Calculated properties

Compound; Symmetry; Case; Method; Remark; Volume [Å³/atom]; experiment
cubic perovskite NbSrO3; -; (001)-plane biaxial strain: -0.5%; DFT-r2SCAN; -; 13; unstrained NbSrO3 (Pnma): volume = 13.07 Å³/atom (diffraction)
Co9Mg5P7; #174; +1% [0001] uniaxial strain; DFT-PBEsol; -; 12; -
TaVO4; #109; (001)-plane biaxial strain: -1%; PET-OMat-S (machine-learned potential); -; 11; -
MoNbCN; #160; (0001)-plane biaxial strain: -1%; WC; -; 11; -
VWHfC3; #164; -; MACE-MPA-0 (machine-learned potential); -; 11; -
rutile GeO2; -; (100)-plane biaxial strain: -1%; MACE-MPA-0 (machine-learned potential); -; 10; unstrained GeO2 (P42/mnm): volume = 9.23 Å³/atom (diffraction)
Pt3IrGe4; #6; -; PET-OMat-S (machine-learned potential); -; 17; -
Ru2GeSi; #4; -1.5% [010] uniaxial strain; DFT-r2SCAN; -; 14; -
LiSbTe2; #74; -; PET-OMat-S (machine-learned potential); -; 29; -
BeGeP2; R3m; -; DFT (LDA); -; 17; -
WRuCN; #187; at 12 GPa; DFT-PBEsol; -; 10; -
Nb3Si; #82; (001)-plane biaxial strain: -1.5%; DFT-PBE; -; 17; unstrained Nb3Si (Pm-3m): volume = 18.79 Å³/atom (diffraction)
MnNd2Ge2P; #58; -; DFT-PBE; -; 21; -
CuCo; #187; -; SevenNet-l3i5 (machine-learned potential); -; 11; -
CdSc3C; #221; -; DFT-PBEsol; -; 18; -
Sn2Cs2Br3I3; #47; (001)-plane biaxial strain: +1.5%; DFT-PBE; -; 47; -
VFe; Pm-3m; -; DFT (LDA); -; 11; volume = 12.32 Å³/atom (diffraction)
PdCoGeSi; #25; -; DFT-PBE; -; 14; -
CsBC7; #38; -; DFT-PBE; -; 15; -
CuIn2; Amm2; at 1 GPa; PET-OMAD-S (machine-learned potential); -; 21; -
ZnCo3C; #221; -; DFT-r2SCAN; doubtful; 11; -
Y3BiO4Se2; Amm2; -; PET-MAD-S 1.6 (machine-learned potential); -; 18; -
ZrHfCN; #156; -; PET-OMat-S (machine-learned potential); -; 12; -
MnNiP2S6; C2; -; rev-vdW-DF2; -; 19; -